{"formula": "hexagonal uranium trioxide", "sg": "P6/mmm", "expt.": "UO3 (Pm-3m): volume 17.82 Å³/atom (diffraction)", "xc": "r²SCAN", "volume [Å³ per atom]": 19.3}
{"formula": "KIF6", "sg": "R-3", "xc": "vdW-DF-cx", "volume [Å³ per atom]": 16.9}
{"formula": "tetragonal RhYSi3", "sg": "I4mm", "xc": "r²SCAN", "volume [Å³ per atom]": 16.9}
{"formula": "tetragonal VCu2LiSe4", "sg": "P-42m", "xc": "r2SCAN+rVV10", "volume [Å³ per atom]": 23.0}
{"formula": "hexagonal PtSeS", "sg": "P6_3mc", "xc": "r2SCAN+D4", "volume [Å³ per atom]": 20.7}
{"formula": "monoclinic Sn6Ni6Ta5", "sg": "Cm", "xc": "r²SCAN", "volume [Å³ per atom]": 18.3}
{"formula": "AlMoReO8", "sg": "P3m1", "xc": "DFT-LDA", "volume [Å³ per atom]": 14.0}
{"formula": "monoclinic Ta2N3Cl", "sg": "C2/m", "xc": "r²SCAN", "volume [Å³ per atom]": 15.9}